We ran PBE on δ′-NbN [P6<sub>3</sub>/mmc, hexagonal] (+1.6% biaxial strain parallel to (0001), zero out-of-plane strain) and found that its lowest optical phonon frequency at Γ (imaginary shown as negative) is 152.1 cm-1.

We ran MACE-MPA-0 (machine-learned potential) on LiAgClBr [P4/mmm] (+2.4% biaxial strain in the (100) plane, other dimensions held) and found that its lowest optical phonon frequency at Γ (imaginary shown as negative) is -185.5 cm-1.

We ran EAM (force field) on CoAgAl [P3m1] and found that its lowest optical phonon frequency at Γ (imaginary shown as negative) is 89.34 cm-1.

We ran Tersoff (force field) on wurtzite GaAs and found that its lowest optical phonon frequency at Γ (imaginary shown as negative) is 95.74 cm-1.

When CuAl [P4/mmm, tetragonal] (under biaxial strain of +2% in the (110) plane) is calculated with PBE, the lowest optical phonon frequency at Γ (imaginary shown as negative) is 191.4 cm-1.

When FeAu2Ni4 [R-3m] is calculated with EAM (force field), the lowest optical phonon frequency at Γ (imaginary shown as negative) is 33.60 cm-1.

Experimentally, unstrained LiH (Fm-3m) has an electronic permittivity of 3.6 (low temperature) and a refractive index of 1.9847 (at 589.2 nm, 298 K, prism refraction). When LiH [Fm-3m] (+1.6% uniaxial strain along [111]) is calculated with PBEsol+D3(BJ), the lowest optical phonon frequency at Γ (imaginary shown as negative) is 684.2 cm-1, the average high-frequency dielectric constant is 4.839, the polarization-averaged long-wavelength refractive index is 2.200 and the Δn (n<sub>e</sub> − n<sub>o</sub>) is -0.001.

When NbTaC2 [P4/mmm] is calculated with PET-MAD-S 1.6 (machine-learned potential), the lowest optical phonon frequency at Γ (imaginary shown as negative) is 28.79 cm-1.

When BaCdOS [R3m] is calculated with PBE, the lowest optical phonon frequency at Γ (imaginary shown as negative) is 25.83 cm-1, the average high-frequency dielectric constant is 5.969 and the polarization-averaged long-wavelength refractive index is 2.443.

When Mo<sub>2</sub>GaLiO<sub>8</sub> [P-1, triclinic] (under biaxial strain of -2.4% in the (010) plane) is calculated with r2SCAN, the lowest optical phonon frequency at Γ (imaginary shown as negative) is 77.03 cm-1, the average high-frequency dielectric constant is 3.662 and the polarization-averaged long-wavelength refractive index is 1.914.

We ran MACE-MPA-0 (machine-learned potential) on HfAl<sub>2</sub>MgO<sub>6</sub> [P-3m1, trigonal] and found that its lowest optical phonon frequency at Γ (imaginary shown as negative) is 109.0 cm-1.

We ran EAM (force field) on Al<sub>3</sub>Co [Pm-3m, cubic] (+1.2% [111] uniaxial strain) and found that its lowest optical phonon frequency at Γ (imaginary shown as negative) is -46.16 cm-1.

When BN [P6<sub>3</sub>/mmc, hexagonal] (+1% biaxial strain parallel to (0001), zero out-of-plane strain) is calculated with rVV10, the lowest optical phonon frequency at Γ (imaginary shown as negative) is 35.83 cm-1.

We ran PBE+SOC on Na<sub>2</sub>F [P-3m1, trigonal] and found that its lowest optical phonon frequency at Γ (imaginary shown as negative) is 89.31 cm-1.

When hcp Zn (under biaxial strain of +1.5% in the (11-20) plane) is calculated with vdW-DF, the lowest optical phonon frequency at Γ (imaginary shown as negative) is 101.7 cm-1.

We ran LDA on PdPtBr4 [Pc] and found that its lowest optical phonon frequency at Γ (imaginary shown as negative) is 47.72 cm-1.